Calculated properties

According to HSE06 hybrid DFT, the yttrium indium aluminum nitride YIn₂AlN₄ (space group Cmmm) has a volume of 12 Å³ per atom. According to PET-MAD-S 1.6 (machine-learned potential), RaSrSTe (space group R3m) (+2% uniaxial strain along [0001]) has a volume of 37 Å³ per atom. According to SCAN+rVV10, the Sc-Zn-Al compound Sc₃ZnAl₂ (space group P4/mmm) (-3% (110) biaxial strain) has a density of states within about 0.2 eV of the Fermi level of 0.510 states/eV per atom, an energy relative to the unstrained cell of 26.71 meV/atom and a mean in-plane stress, positive in tension of -7.033 GPa. According to HSE06 hybrid DFT, gallium mononitride (space group R3m) (+1.6% (0001) biaxial strain) has a computed smallest direct gap of 2.820 eV. As measured, unstrained GaN (P63mc) has a band gap of 3.39 eV (bulk). At the HSE06 hybrid DFT level, NaLi2F3 (space group I4/mmm) shows a lowest optical phonon at the zone centre (negative if imaginary) of -60.90 cm⁻¹. At the r²SCAN+SOC level, Ti2Ge (space group I4/mcm) shows a volume of 16 Å³ per atom. According to HISS, the Pd-Pt-Ag compound Pd₃PtAg₄ (space group C222) has a volume of 16 Å³ per atom. According to DFT (PBEsol), the palladium germanide Pd₅Ge (space group R32) has a density of states within about 0.2 eV of the Fermi level of 0.747 states/eV per atom. At the r2SCAN meta-GGA level, ordered AgZnAl₀.₅Ga₀.₅Se₃ (space group P1) shows a lowest optical phonon at the zone centre (negative if imaginary) of 36.10 cm⁻¹. At the DFT (PBEsol) level, the sodium aluminum selenide NaAlSe₂ (space group C2) (+2.4% axial strain along [010] at fixed cross-section) shows a computed smallest direct gap of 2.777 eV. At the optB88-vdW level, LiScRhSb (space group F-43m) shows a volume of 17 Å³ per atom. According to MACE-MPA-0 (machine-learned potential), Ti2Pt2Au2InAl (space group P-4m2) has a lowest optical phonon at the zone centre (negative if imaginary) of 48.47 cm⁻¹. At the DFT (PBEsol) level, ordered FrNaTe₀.₂₅Se₀.₇₅ (space group I4mm) shows a mean electron mass of 0.19 electron masses. At the r²SCAN+D3(BJ) level, S₂Se₂TiW (space group P-6m2) shows a density of 6.335 g/cm³, a mean distance to the nearest neighbour of 2.476 Å, a lattice constant a of 3.300 Å, a lattice constant c of 12.61 Å and a mean distance from the Ti site to its 6 nearest neighbours of 2.517 Å. At the PET-OMAD-S (machine-learned potential) level, MoTi4C5 (space group I4/m) shows a lowest optical phonon at the zone centre (negative if imaginary) of 210.5 cm⁻¹. At the PET-OMat-S (machine-learned potential) level, W3MoRu2 (space group Cmmm) (remark: without LO-TO splitting) shows a top optical phonon of 243 cm⁻¹. According to HSE06 hybrid DFT, cadmium metastannate (space group C2/m) has a computed band gap of 2.4 eV. Measurements on CdSnO3 (Pnma) find a band gap of 3.0 eV (powder). At the DFT (PBEsol) level, ordered In₀.₇₅Ga₀.₂₅Bi (space group I-42m) (remark: without LO-TO splitting) shows a top optical phonon of 172 cm⁻¹. According to PET-OMAD-S (machine-learned potential), ordered MgS₀.₅Se₀.₅ (space group I-42d) has an energy of formation of -1.3 eV per atom. According to DFT (PBEsol), ordered Ca₂SiSe₃.₅S₀.₅ (space group Pm) has an energy of formation of -1.4 eV per atom. At the SevenNet-l3i5 (machine-learned potential) level, YMn2SnSi (space group Cmcm) shows a bulk modulus of 96 GPa. According to evGW0@r²SCAN, ordered NaCd₀.₅Zn₀.₅F₃ (space group Fm-3m) has a computed band gap of 7.0 eV. At the HSE06 hybrid DFT level, the Nb-Zn compound NbZn₂ (space group P6/mmm) shows an elastic constant C13 of 80.09 GPa, an elastic constant C33 of 271.6 GPa, an elastic constant C44 of 111.9 GPa, a Poisson's ratio (Hill average) of 0.209, a longitudinal speed of sound in a polycrystal of 5.876 km/s and a transverse speed of sound in a polycrystal of 3.563 km/s. At the PBEsol+DMFT level, FeN4 (space group P-1) shows a largest lasting moment of a d shell in the paramagnet of 0.267 μB, a largest instantaneous moment of a d shell of 1.333 μB and a mass enhancement of the quasiparticles of 1.445.